DFT results

1. CsCl-type SiCo [Pm-3m]: LDA volume per atom 10.1 Å³ per atom
2. lanthanum iron oxide [R$\bar{3}$c], under an applied pressure of 3 GPa: SevenNet-0 (machine-learned potential) volume per atom 12.3 Å³ per atom [measured: LaFeO3 (Pnma) at ambient pressure: volume 12.14 Å³/atom (275 K, diffraction)]
3. Pb$_2$CGe [R3m]: PBEsol volume per atom 24.7 Å³ per atom
4. defect pyrochlore CsW$_2$O$_6$: PET-MAD-S 1.6 (machine-learned potential) volume per atom 15.3 Å³ per atom
5. ordered InP$_{0.6}$As$_{0.4}$ [R3m]: vdW-DF-C09 volume per atom 27.1 Å³ per atom
6. hexagonal Pd$_2$Ge, under biaxial strain of -1.5% in the (0001) plane: PET-OMAD-S (machine-learned potential) volume per atom 14.7 Å³ per atom
7. BaPbTi$_2$O$_6$ [Fm$\bar{3}$m]: SevenNet-0 (machine-learned potential) volume per atom 12.8 Å³ per atom
8. Pd2CuSn [P3m1], at 8 GPa: PBEsol volume per atom 15.2 Å³ per atom
9. MgInAlO$_4$ [Imma]: BLYP volume per atom 12.0 Å³ per atom
10. LiPt$_2$Ge [Fm$\bar{3}$m]: PBEsol volume per atom 13.7 Å³ per atom
11. GeHfO4 [Cmmm]: PBEsol volume per atom 10.9 Å³ per atom [measured: GeHfO4 (I41/a): volume 10.34 Å³/atom (diffraction)]
12. In$_3$PAs$_2$ [P3m1]: PET-OMat-S (machine-learned potential) volume per atom 28.6 Å³ per atom
13. rock salt zirconium(III) nitride: WC volume per atom 11.9 Å³ per atom [measured: volume 11.99 Å³/atom (diffraction)]
14. CrF3 [R-3c]: PBEsol volume per atom 11.6 Å³ per atom
15. B$_3$NP$_2$ [Imm2], under biaxial strain of +1% in the (100) plane: PET-OMAD-S (machine-learned potential) volume per atom 9.7 Å³ per atom
16. simple cubic elemental bismuth: PET-OMAD-S (machine-learned potential) volume per atom 33.3 Å³ per atom [measured: Bi (R-3m): volume 35.38 Å³/atom (diffraction)]
17. KAs$_4$O$_6$I [P6/mmm]: PBEsol volume per atom 18.4 Å³ per atom [measured: volume 18.35 Å³/atom (diffraction)]
18. K3NaCr2O8 [P-3m1]: CHGNet 0.3.0 (machine-learned potential) volume per atom 17.0 Å³ per atom [measured: volume 15.97 Å³/atom (diffraction)]
19. CoPdPt$_2$Ni$_4$ [Pmmm]: EAM (force field) volume per atom 12.2 Å³ per atom
20. WSn$_2$TaS$_8$ [P3m1]: PBE+D3(BJ) volume per atom 19.9 Å³ per atom
21. wurtzite beryllium monosulfide, under an applied pressure of 10 GPa: PBE volume per atom 13.3 Å³ per atom
22. AgCu4PdSn2 [R3m]: PBEsol volume per atom 15.0 Å³ per atom
23. InBa$_2$NbO$_6$ [P4/mmm], under an applied pressure of 3 GPa: r²SCAN volume per atom 14.2 Å³ per atom
24. MgZnO2 [R3m]: MACE-MPA-0+D3(BJ) (machine-learned potential) volume per atom 12.0 Å³ per atom